Calculated properties

* Ca2NF (#164): SevenNet-0 (machine-learned potential) c11 140.1 GPa, c12 55.19 GPa, c13 15.40 GPa, c33 157.8 GPa, c44 1.99 GPa
* KBiHf2O6 (#25): PET-OMat-S (machine-learned potential) lowest q = 0 optical phonon frequency ν_opt (minus sign if imaginary) -37.70 cm-1
* Ba2TiSnO6 (#123), -2.25% biaxial strain in the (110) plane: PBEsol unit-cell edge length a 4.051 Å, lattice parameter c 7.915 Å, calculated density 6.871 g/cm^3, mean nearest-neighbour distance 2.144 Å, shortest Ti nearest-neighbour distance 1.907 Å, longest center-to-vertex distance in the Ti coordination polyhedron 2.026 Å
* InGaAlN3 (P3m1), +1.5% biaxial strain in the (11-20) plane: PBE lowest q = 0 optical phonon frequency ν_opt (minus sign if imaginary) 82.34 cm-1, mean electronic dielectric constant ε∞ 8.304, n∞ (orientational average) 2.882
* AgCu2Sn (#216): rev-vdW-DF2 mean atomic volume 16.8 Å^3/atom
* hexagonal Mg2Ni (P6222), +2.4% biaxial strain in the (10-10) plane, other dimensions held: PET-OMAD-S (machine-learned potential) strain energy per atom 8.786 meV atom⁻¹, avg. in-plane stress (+ = tension) 3.342 GPa
* Ga6AlAs6Sb (#8), -1.6% biaxial strain in the (001) plane: GFN1-xTB (tight binding) mean atomic volume 23.9 Å^3/atom
* AuLi7O4 (#166), at 16 GPa: PBE0@PBE theoretical bandgap 5.10 eV
* CaCuTiO4 (#107): PBE calculated density 4.565 g/cm^3, mean nearest-neighbour distance 1.998 Å, unit-cell edge length a 3.711 Å, lattice parameter c 11.38 Å, average of the 8 shortest interatomic distances from the Ca site 2.443 Å
* low kalsilite (KAlSiO4), -2% biaxial strain in the (0001) plane: PBEsol strain energy per atom 4.817 meV atom⁻¹, avg. in-plane stress (+ = tension) -2.495 GPa
* Cu12Sn3Sb (#25): PBE DOS near EF (about ±0.4 eV) 0.254 states/eV per atom
* ordered NaTa0.5Nb0.5O3 (#25), at 3 GPa: PBEsol (remark: doubtful) directionally averaged hole effective mass (harmonic mean) 1.588 m0
* ordered Sn0.25Ge0.25Si0.5O2 (#38): r2SCAN (remark: doubtful: it includes the strain energy of another functional's geometry) energy difference ΔE with respect to the Pmmm ordered configuration -7.025 meV atom⁻¹
* TaTi3Si4 (#47), +1% biaxial strain in the (100) plane: PET-OMat-S (machine-learned potential) mean atomic volume 15.2 Å^3/atom
* TaCoB2 (Pnma): PBE unit-cell edge length a 5.956 Å, lattice constant b 3.144 Å, lattice parameter c 8.166 Å; vs lab value: a = 6.007 Å (quoted experiment, on the paper's own axes)
* YLaSiGeO7 (#1), +1.2% biaxial strain in the (010) plane: PBE electron band mass 0.50 m0
* Ru4PdNi3Si4 (#6), +0.5% uniaxial strain along [010]: PET-OMat-S (machine-learned potential) mean atomic volume 12.6 Å^3/atom
* MoSiC2 (#186), P3m1 order with 50% unlike pairs: PBE calculated density 5.234 g/cm^3, mean nearest-neighbour distance 1.940 Å
* CuAu-ordered GaAs0.5P0.5: PBE (remark: doubtful) εs 15.2
* ZnAl2PbO6 (P-6m2), on the lattice of ZnSc2PbO6: WC theoretical bandgap 0.00 eV
* hexagonal MoP: SevenNet-0 (machine-learned potential) mean atomic volume 14.6 Å^3/atom; vs lab value: volume 14.35 Å³/atom (diffraction)
* ordered Cd0.75Zn0.25S (#215), on the lattice of Cd3ZnSe4: PBEsol VRH shear modulus G 21.93 GPa, Hill-averaged Young's modulus 53.94 GPa, c11 53.09 GPa, c12 23.36 GPa, c44 28.47 GPa
* CaLu2ZrCu4 (#166), +1.5% uniaxial strain along [0001], other dimensions held: MACE-MPA-0 (machine-learned potential) strain energy per atom 1.242 meV atom⁻¹, uniaxial tensile stress (negative in compression) 1.326 GPa
* PtAg3 (#221): PBEsol (remark: doubtful: it includes the strain energy of another functional's geometry) ΔEf 0.04 eV/atom
* clausthalite (PbSe): PBEsol (remark: without LO-TO splitting) highest optical phonon frequency at Γ 56 cm-1; vs lab value: zone-centre TO phonon 5.4 meV (far-infrared reflection)
* BaAl2ZrO6 (#123): WC mean atomic volume 10.5 Å^3/atom
* ordered Ba0.5Sr0.5HfO3 (#123), at 12 GPa: LAK theoretical bandgap 4.66 eV
* Tl3SbS3 (#160): PBE lowest q = 0 optical phonon frequency ν_opt (minus sign if imaginary) 27.89 cm-1, mean electronic dielectric constant ε∞ 8.707, n∞ (orientational average) 2.951
* Ni3Sb (P63/mmc), +1.5% biaxial strain in the (0001) plane: PBEsol theoretical bandgap 0.00 eV
* Hg3S2Te (C2), P1 order with 13% unlike pairs: MACE-MPA-0+D3(BJ) (machine-learned potential) VRH shear modulus G 12.27 GPa, Hill-averaged Young's modulus 31.42 GPa, highest Gamma-point phonon wavenumber of the calculated cell 332.2 cm-1, total energy minus that of the C2 configuration in which 27% of pairs are unlike -1.606 meV atom⁻¹, Poisson's ratio (Hill) 0.280, longitudinal sound speed in the polycrystalline material 2.190 km/s
* MnZrO3 (R3c), -2% biaxial strain in the (0001) plane: PBE unit-cell edge length a 5.297 Å, lattice parameter c 14.90 Å, calculated density 5.343 g/cm^3, mean nearest-neighbour distance 2.056 Å, shortest Zr nearest-neighbour distance 2.052 Å, longest center-to-vertex distance in the Zr coordination polyhedron 2.189 Å
* BiSbSe2Te, two-dimensional structure, +1% biaxial strain in its plane: PBEsol electron affinity 4.89 eV